| compound | space group | case | observed | method | computed band gap [eV] |
|---|---|---|---|---|---|
| MnP-type WP | - | +1% uniaxial deformation along [100], cell otherwise fixed | unstrained WP (B31, Pnma): band gap 0 eV (a metal, no gap) | DFT (LDA) | 0.0 |
| Ga2PAs | F-43m | - | Ga2PAs (alloy, F-43m): band gap 2.0 eV (300 K) | PBE0@PBE | 2.5 |
| orthorhombic RuCo5 | Amm2 | (100)-plane biaxial strain: +3% | - | WC | 0.0 |
| cubic BN | - | - | band gap 6.4 eV (cubic) | HSE06@PBE | 5.9 |
| monoclinic WTa5Cr2N8 | Cm | in the WMo5Cr2N8 lattice | - | DFT-HSE06 | 0.0 |
| ordered InSe0.5S0.5 | - | atomically thin sheet | - | revPBE+D3(BJ) | 1.9 |
| tetragonal Fe2AuGa | P4/mmm | - | - | revPBE | 0.0 |
| tetragonal HfO2 | - | - | HfO2 (phase not stated): band gap 6.0 eV (gate dielectric) | DFT-PBE | 4.6 |
| Cs2Te | Fdd2 | - | Cs2Te (Pnma): band gap 3.3 eV | DFT (LDA) | 1.8 |
| orthorhombic PbSrCuO3 | Imm2 | - | - | DFT-PBE | 0.0 |
| trigonal InGaAlN3 | P3m1 | - | - | DFT-PBEsol | 0.5 |
| As2SeS2 | - | atomically thin sheet | - | MS2 | 2.4 |
| rhombohedral BiScSeTe2 | R3m | - | - | MS2 | 0.4 |
| cubic CdSe | F-43m | [001] axis strained uniaxially by -3% | unstrained CdSe (sphalerite, F-43m): band gap 1.7 eV (300 K, direct) | DFT-PBE | 0.4 |
| monoclinic ordered Hf0.5Zr0.25Ti0.25O2 | Pm | - | - | DFT-r2SCAN | 3.4 |
| Sr2ScNbO6 | P4/mmm | - | - | RPBE | 0.9 |
| tetragonal MgTi11Si8 | P4/m | (001)-plane biaxial strain: -0.8% | - | DFT (LDA) | 0.0 |
| rock-salt LiCl | Fm-3m | [001] axis strained uniaxially by -0.8% | unstrained LiCl (NaCl structure, Fm-3m): band gap 9.4 eV | HSE06@PBE | 7.9 |
| NaFeMnO4 | Imma | -1.5% uniaxial strain along [001] | - | DFT-PBEsol | 0.0 |
| Re3WS4Se4 | - | atomically thin sheet | - | DFT (LDA) | 0.0 |
| cubic LuIn3 | Pm-3m | (001)-plane biaxial strain: -3.6% | unstrained LuIn3 (AuCu3 type, Pm-3m): band gap 0 eV (a metal, no gap) | DFT-r2SCAN | 0.0 |
| tetragonal Na5NiSC2 | P4/mmm | in the Na5NiSO2 lattice | - | DFT-PBEsol | 0.0 |
| tetragonal ordered Mg0.5Cd0.25Zn0.25O | P4/mmm | - | - | HSE06@PBE | 1.7 |
| rhombohedral ZnSiN2 | R3m | [11-20] axis strained uniaxially by -2.25% | - | GLLB-SC | 1.8 |